{"compound": "calcium iodide (CaI2)", "space_group": "P-3m1", "method": "PBE", "lattice constant a [angstrom]": 4.544, "cell length c [angstrom]": 7.864, "lab value": "a = 4.48 Å (CdI2 type)"}
{"compound": "Se4Sn2Sr", "space_group": "Fdd2", "method": "B3LYP", "remark": "it relaxed far from the starting structure", "calculated lowest direct bandgap [eV]": 2.67}
{"compound": "CePt", "space_group": "Cmcm", "method": "revPBE+D3", "total magnetic moment per atom [μ_B/atom]": 0.24}
{"compound": "Au2Hf", "space_group": "I4/mmm", "method": "revPBE+D3", "volume per atom [Å³/atom]": 17.9}
{"compound": "wurtzite CdS", "space_group": "P63mc", "method": "PBE", "εs": 10.0, "lab value": "static permittivity = 8.7 (wurtzite, 298 K, clamped)"}
{"compound": "cubic vanadium monoxide", "method": "revPBE+D3", "E_form [eV atom⁻¹]": -1.61, "lab value": "formation enthalpy = -432 kJ/mol (face-centred cubic, NaCl type, 298 K)"}
{"compound": "huanzalaite (magnesium tungsten oxide)", "method": "MS2", "E_form [eV atom⁻¹]": -2.48, "lab value": "formation enthalpy = -345.2 kcal/mol, or -2.495 eV/atom (298 K)"}
{"compound": "CeIn5Rh", "space_group": "P4/mmm", "method": "PBE+D3", "lattice constant a [angstrom]": 4.647, "cell length c [angstrom]": 7.472, "lab value": "a = 4.656, c = 7.542 Å (single crystal, single-crystal diffraction)"}
{"compound": "double perovskite barium zinc tungstate", "system": "r2SCAN-optimized structure", "method": "r2SCAN0", "calculated lowest direct bandgap [eV]": 5.58}
{"compound": "antifluorite magnesium stannide", "space_group": "Fm-3m", "method": "revPBE+D3", "K0 [GPa]": 47, "lab value": "bulk modulus = 41.3 GPa (Voigt average from measured stiffnesses)"}
{"compound": "iron phosphorus trisulfide (FePS3)", "space_group": "C2/m", "method": "r2SCAN+rVV10", "volume per atom [Å³/atom]": 19.3, "lab value": "volume = 19.73 Å³/atom (diffraction)"}
{"compound": "TlAgSe2", "space_group": "P-31m", "method": "BLYP", "volume per atom [Å³/atom]": 36.1, "lab value": "volume = 28.01 Å³/atom (diffraction)"}
{"compound": "CsCl-type AgY", "method": "r2SCAN+D3", "lattice constant a [angstrom]": 3.601, "lab value": "a = 3.62 Å (CsCl type, 298 K)"}
{"compound": "Cu2O5S2Sc2Sr3", "space_group": "I4/mmm", "method": "rev-vdW-DF2", "E_form [eV atom⁻¹]": -2.58}
{"compound": "potassium ferrite (KFeO2)", "space_group": "Pbca", "method": "r2SCAN", "cohesive energy E_coh [eV atom⁻¹]": 4.61}
{"compound": "Y2Fe14B", "space_group": "P42/mnm", "method": "PBE+D3", "total magnetic moment per atom [μ_B/atom]": 1.74, "lab value": "saturation moment per atom = 1.85 μB (tetragonal, 4.2 K)"}
{"compound": "In", "space_group": "I4/mmm", "method": "PBEsol", "c33 [GPa]": 52.7, "c44 [GPa]": 6.1, "c66 [GPa]": 6.7, "lab value": "C33 = 45.1 GPa (tetragonal, single crystal), C44 = 6.55 GPa (single crystal, 293 K), C66 = 12.07 GPa (single crystal, 300 K)"}
{"compound": "antiferroelectric potassium cyanide", "method": "PBEsol", "K0 [GPa]": 17, "lab value": "KCN (cubic, Fm-3m): bulk modulus = 14.3 GPa (single crystal, 298 K, derived from single-crystal elastic constants)"}
{"compound": "BaGa2O8Si2", "space_group": "C2/c", "method": "PBEsol", "volume per atom [Å³/atom]": 14.7, "lab value": "volume = 14.71 Å³/atom (diffraction)"}
{"compound": "marcasite-type ruthenium diarsenide", "space_group": "Pnnm", "method": "B3LYP", "E_form [eV atom⁻¹]": -0.43}
{"compound": "Au2K2S4Sn", "space_group": "P-1", "method": "r2SCANh", "calculated VBM–CBM gap [eV]": 2.73, "lab value": "band gap = 2.78 eV"}
{"compound": "strontium chromate (SrCrO4)", "space_group": "P2_1/c", "system": "r2SCAN-optimized structure", "method": "PBEsol-1/2", "calculated lowest direct bandgap [eV]": 3.60}
{"compound": "TbMnO3", "space_group": "Pnma", "method": "r2SCAN+rVV10, with HSE06's ε∞", "εs": 16.7, "lab value": "static permittivity = 20.27 (single crystal, along c, 300 K, infrared reflectivity)"}
{"compound": "rock-salt silver(I) chloride", "space_group": "Fm-3m", "method": "r2SCAN", "K0 [GPa]": 51, "lab value": "bulk modulus = 44 GPa"}